DFT results

MACE-MPA-0+D3(BJ) (machine-learned potential) run on wurtzite copper(I) iodide [#186], uniaxially strained by -0.8% along [0001] finished: volume per atom = 26.5 Å^3/atom; vs experiment: unstrained CuI (P63mc): volume = 28.51 Å³/atom (diffraction)
DFT-PBEsol run on cubic boron arsenide finished: volume per atom = 13.6 Å^3/atom; vs experiment: volume = 13.63 Å³/atom (diffraction)
DFT-PBE run on rutile tin dioxide [#136], +1% isotropic strain within the (001) plane finished: volume per atom = 12.8 Å^3/atom; vs experiment: unstrained SnO2 (P42/mnm): volume = 11.92 Å³/atom (diffraction)
SevenNet-0 (machine-learned potential) run on Mg5ZnO6 [Cmmm], at 5 GPa finished: volume per atom = 9.4 Å^3/atom